Computed values

Task: estimate the DFT (PBEsol) result for ZnSb2 [Pna21].
Answer: calculated minimum direct band gap 0.693 eV

In the lab, unstrained Ba2As (I4/mmm) shows a volume of 38.07 Å³/atom (diffraction).
Task: estimate the MACE-MPA-0 (machine-learned potential) result for Ba2As [I4/mmm] (under biaxial strain of -1.5% in the (100) plane).
Answer: average volume per atom 38 Å³/atom

Task: estimate the hybrid DFT (HSE06) result for Ta2NbWRu2 [Cmmm] (+1.5% axial strain in the [001] direction).
Answer: lowest q = 0 optical phonon frequency ν_opt (minus sign if imaginary) 99.23 cm^-1

Q: What does r2SCAN-L give for Hf2RhPt3 [P4mm]?
A: The average volume per atom is 17 Å³/atom.

Q: What does r2SCAN+D3(BJ)-ATM+SOC give for K2PtS2 [Cmc21]?
A: The calculated band gap is 1.5 eV.

Experimentally, Sn2S3 (Pnma) has a formation enthalpy of -63 kcal/mol (298 K).
Task: estimate the r2SCAN+rVV10 result for Sn2S3 [R-3m].
Answer: heat of formation -0.5 eV/atom

Q: What does DFT (PBEsol) give for In3PAs2 [P3m1] (remark: doubtful)?
A: The average lattice thermal conductivity at 300 K is 22.91 W/mK, the κL perpendicular to c at 300 K is 23.25 W/mK, the c-axis lattice thermal conductivity at 300 K is 22.23 W/mK and the κl,avg (300 K, no isotope scattering) is 22.96 W/mK.

Task: estimate the r2SCAN+D3(BJ) result for Hf2S4Br3Cl [P1].
Answer: calculated minimum direct band gap 2.007 eV

When CaSiO3 (phase not stated) is measured, the formation enthalpy is -1630 kJ/mol (298 K).
Task: estimate the SevenNet-0+D3(BJ) (machine-learned potential) result for CaSiO3 [P212121].
Answer: heat of formation -3.1 eV/atom

Experimentally, SrMnF6 (R-3m) has a = 7.02, c = 6.78 Å (BaGeF6 type, powder, X-ray diffraction) and a density of 4.43 g/cm³ (BaGeF6 type, powder, X-ray density).
Q: What does hybrid DFT (HSE06) give for SrMnF6 [R-3m]?
A: The a is 7.176 Å, the c lattice constant is 6.816 Å, the D_calc is 4.204 g/cm^3 and the average nearest-neighbor distance ⟨dNN⟩ is 1.913 Å.

As measured, unstrained CuBiOTe (P4/nmm) has a band gap of 0.4 eV (approximate value).
Q: What does hybrid DFT (HSE06) give for CuBiOTe [P4/nmm] (-1.5% uniaxial strain along [100]) (remark: doubtful)?
A: The calculated band gap is 0.4 eV.

Task: estimate the DFT (r2SCAN) result for NiAl3 [C2/m].
Answer: min. Al–1NN distance 2.547 Å and longest Al bond length in the first coordination shell 2.801 Å

In the lab, BeO (bromellite, P63mc) shows a highest zone-centre phonon of 1097 cm⁻¹ (Raman).
Task: estimate the hybrid DFT (HSE06) result for zinc-blende BeO (remark: without LO-TO splitting).
Answer: highest optical phonon frequency at Γ 730 cm^-1

Task: estimate the DFT (LDA) result for Na3As-type Li3P.
Answer: mh* (harmonic average over directions) 0.667 m0

Q: What does PET-MAD-S 1.6 (machine-learned potential) give for Ti [P6/mmm] (+0.75% uniaxial strain along [0001])?
A: The lowest q = 0 optical phonon frequency ν_opt (minus sign if imaginary) is 138.8 cm^-1.

Q: What does DFT (PBEsol) give for Au2Ag3 [R-3m] (remark: without LO-TO splitting)?
A: The highest optical phonon frequency at Γ is 167 cm^-1.

Q: What does DFT (r2SCAN) give for Ba2TeH2 [P-3m1] (under 8 GPa pressure)?
A: The lowest q = 0 optical phonon frequency ν_opt (minus sign if imaginary) is 81.99 cm^-1, the relative permittivity εr (electronic contribution, averaged over directions) is 5.159 and the direction-averaged n(0) is 2.271.

Q: What does PBEsol+U+SOC give for SrMn2P2 [P-3m1]?
A: The average DOS within approximately ±0.2 eV of the Fermi level is 0.678 states/eV per atom, the max. atomic spin moment ms is 1.786 Bohr magnetons and the largest orbital moment magnitude on any atom is 0.010 Bohr magnetons.

Task: estimate the HISS+SOC result for V3TaN [Pm-3m].
Answer: calculated band gap 0.0 eV

Q: What does r2SCAN+D4 give for Ba2CaGaO [P4/mmm] (remark: doubtful: the cell and its end members may not have kept one structure)?
A: The energy relative to the composition-weighted average of Ca3GaO and Ba3GaO in their Pm-3m forms is 27.36 meV atom⁻¹.

Task: estimate the vdW-DF2 result for V2MoRh [Fm-3m].
Answer: average DOS within approximately ±0.2 eV of the Fermi level 1.615 states/eV per atom

Q: What does DFT (r2SCAN) give for beta-HfMo2O8 (+1.5% axial strain in the [100] direction)?
A: The lowest q = 0 optical phonon frequency ν_opt (minus sign if imaginary) is 66.44 cm^-1.

Task: estimate the HSE12 result for SrMgPtGe2 [I-4m2].
Answer: average volume per atom 20 Å³/atom

Task: estimate the vdW-DF-cx result for ZrTa2C [Cmmm] (+2% biaxial strain in the (001) plane).
Answer: average volume per atom 16 Å³/atom

Q: What does DFT (LDA) give for Cd4STe3 [R3m] (remark: doubtful: it includes the strain energy of another functional's geometry)?
A: The heat of formation is -0.4 eV/atom.

Q: What does Stillinger-Weber (force field) give for Cd4Se2STe [Pm]?
A: The Hill-averaged shear modulus GH is 29.17 GPa, the Young's modulus E in the Hill approximation is 73.68 GPa, the Γ-point frequency of the computational cell's topmost phonon branch is 343.4 cm^-1, the energy relative to the composition-weighted average of Cd4Se3Te and Cd4S3Te in their Pm forms is 5.335 meV atom⁻¹, the Poisson's ratio (Hill) is 0.263 and the longitudinal acoustic velocity (polycrystalline average) is 4.022 km s⁻¹.

Q: What does CHGNet 0.3.0 (machine-learned potential) give for CsInBr2 [R-3m] (under biaxial strain of +1.5% in the (0001) plane)?
A: The average volume per atom is 44 Å³/atom.

Q: What does DFT (LDA) give for LaIn2BiTe4 [P2/m] (+3.6% equibiaxial strain in (001), other strain components zero) (remark: without LO-TO splitting)?
A: The highest optical phonon frequency at Γ is 128 cm^-1.

Task: estimate the DFT (PBEsol) result for Na2Mg2SbBi [P4mm].
Answer: heat of formation -0.5 eV/atom

Task: estimate the DFT (LDA) result for ScRhCuSi2 [I-4m2] (remark: doubtful: it includes the strain energy of another functional's geometry).
Answer: heat of formation -0.8 eV/atom

Q: What does MACE-MPA-0 (machine-learned potential) give for In3AlP3As [Amm2]?
A: The heat of formation is -0.3 eV/atom.

Q: What does DFT (r2SCAN) give for ZrFe4Au [F-43m]?
A: The average DOS within approximately ±0.2 eV of the Fermi level is 0.451 states/eV per atom, the spin polarisation in the vicinity of the Fermi level is -21.15 % and the max. atomic spin moment ms is 2.652 Bohr magnetons.